Task: estimate the DFT-PBE result for lanthanum bismuth iron oxide (La2BiFeO6) (P-6m2).
Answer: enthalpy of formation -2.32 eV/atom

Q: What does PBE+D3(BJ) give for AlBN2 (P-6m2) (remark: doubtful)?
A: The enthalpy of formation is -0.42 eV/atom.

Q: What does DFT-PBEsol give for SnGeSi2O8 (C2)?
A: The enthalpy of formation is -2.12 eV/atom.

Task: estimate the PET-OMat-S (machine-learned potential) result for manganese silver nitride (Mn3AgN) (P-4m2) (remark: doubtful).
Answer: enthalpy of formation -0.14 eV/atom

Task: estimate the vdW-DF2 result for the Ru-Pt-Ni compound Ru2PtNi (P-6m2).
Answer: enthalpy of formation 0.15 eV/atom

Q: What does DFT-r2SCAN give for molybdenum monoarsenide (P63/mmc)?
A: The enthalpy of formation is -0.26 eV/atom.

Q: What does DFT (LDA) give for cubic barium zirconate (Amm2 starting geometry)?
A: The enthalpy of formation is -3.68 eV/atom.
Experimentally, it has a formation enthalpy of -1780 kJ/mol, or -3.689 eV/atom (298 K, Barin's thermochemical tables).

Task: estimate the DFT-PBEsol result for strontium zirconium lead oxide (Sr2ZrPbO6) (P4/mmm) (remark: doubtful: it includes the strain energy of another functional's geometry).
Answer: enthalpy of formation -2.53 eV/atom